Calculated properties

1. stannic sulfide [R$\bar{3}$m]: optB88-vdW volume per atom 24.1 Å³ per atom
2. strontium ruthenium cadmium hydride (SrRuCdH$_{6}$) [R3m]: OFR2 volume per atom 10.9 Å³ per atom
3. MgAl$_{2}$GeN$_{4}$ [Pm]: GGA-PBEsol volume per atom 11.1 Å³ per atom
4. potassium cobalt oxide (KCoO$_{2}$) [P4/nmm]: HSE (remark: not the ground state) volume per atom 14.5 Å³ per atom [experiment: volume 14.36 Å³/atom (diffraction)]
5. barium bismuth oxide (BaBi$_{2}$O$_{4}$) [C2/m], at 3 gigapascals: rVV10 volume per atom 18.1 Å³ per atom
6. B1 indium mononitride, uniaxial [110] strain of -1.5%: PBEsol+D3 volume per atom 12.2 Å³ per atom [experiment: unstrained InN (P63mc): volume 15.39 Å³/atom (diffraction)]
7. MgYAu$_{4}$ intermetallic [F$\bar{4}$3m]: PET-OMat-S (machine-learned potential) volume per atom 20.3 Å³ per atom
8. InP [P63/mmc]: GFN1-xTB (tight binding) volume per atom 20.6 Å³ per atom [experiment: InP (F-43m): volume 25.27 Å³/atom (diffraction)]
9. ZrGa$_{2}$Al intermetallic [I$\bar{4}$m2]: GGA-PBEsol volume per atom 17.0 Å³ per atom
10. Cu$_{3}$In intermetallic [Pm$\bar{3}$m]: GGA-PBEsol volume per atom 13.6 Å³ per atom
11. BaIrNiAg [R3m]: MACE-MPA-0 (machine-learned potential) volume per atom 23.5 Å³ per atom
12. HfSn$_{4}$S$_{6}$Se$_{4}$ [P3m1], -0.75% biaxial strain parallel to (0001): r2SCAN+D3(BJ) volume per atom 23.8 Å³ per atom
13. hafnium niobium silicide (HfNbSi) [Ima2]: OFR2 volume per atom 17.0 Å³ per atom
14. beryllium zinc selenide (BeZn$_{5}$Se$_{6}$) [P3m1]: GGA-PBEsol volume per atom 21.5 Å³ per atom
15. barium phosphide (BaP$_{2}$) [I4$_{1}$/amd]: AM05 volume per atom 24.0 Å³ per atom
16. TeSe$_{3}$O [P1], -1% biaxial strain parallel to (010): MACE-MPA-0 (machine-learned potential) volume per atom 28.4 Å³ per atom
17. ZrPtPdZn [Imm2]: HSE volume per atom 16.4 Å³ per atom
18. Si5GeSn4 [I-4m2], at 4 GPa: HSE volume per atom 24.6 Å³ per atom
19. montroydite (mercury monoxide) [Pnma]: LDA volume per atom 15.4 Å³ per atom [experiment: volume 16.07 Å³/atom (diffraction)]
20. CdPb3S3Se [R3m]: HSE volume per atom 25.5 Å³ per atom
21. GaPOS3 [P1], -2.4% uniaxial strain along [001]: SevenNet-0 (machine-learned potential) volume per atom 21.3 Å³ per atom
22. CsKScBiTe$_{4}$ [P2/m]: mBEEF volume per atom 37.6 Å³ per atom
23. FeTeSe [Pmn21]: r²SCAN volume per atom 18.8 Å³ per atom
24. PO$_{2}$ [Im$\bar{3}$]: SCAN+rVV10 volume per atom 13.9 Å³ per atom